Computed values

[DFT (PBEsol)] ZrSi₂ (zirconium disilicide) (Fddd, #70): cell volume per atom = 16.2 Å³ per atom [experimental value: ZrSi2 (Cmcm): volume 16.79 Å³/atom (diffraction)]
[DFT (PBE)] YSc₃Al₂N₆ (C2, #5), (001)-plane biaxial strain: +1%: cell volume per atom = 11.3 Å³ per atom
[DFT (PBEsol)] HfWTe₈ (P422, #89): cell volume per atom = 28.8 Å³ per atom
[PET-MAD-S 1.6 (machine-learned potential)] InGaO3 (Cm), -1.6% biaxial strain in the (010) plane: cell volume per atom = 11.9 Å³ per atom [experimental value: unstrained InGaO3 (P63/mmc): volume 11.42 Å³/atom (diffraction)]
[DFT (PBE)] CuGaTe₂ (copper gallium ditelluride) (C2/m, #12) (remark: doubtful: it relaxed to a cell whose proportions differ from the given one's by over 8%): cell volume per atom = 23.0 Å³ per atom
[GFN1-xTB (tight binding)] ordered GaP₀.₂₅As₀.₇₅ (I4̄2m, #121): cell volume per atom = 23.6 Å³ per atom
[DFT (PBE)] HfSiC₂ (P6₃mc, #186), (0001)-plane biaxial strain: -0.8%: cell volume per atom = 13.2 Å³ per atom
[DFT (PBEsol)] LiZnPO₄ (lithium zinc orthophosphate) (I4̄, #82), +2% strain applied along the [001] axis: cell volume per atom = 11.9 Å³ per atom [experimental value: unstrained LiZnPO4 (Cc): volume 12.02 Å³/atom (diffraction)]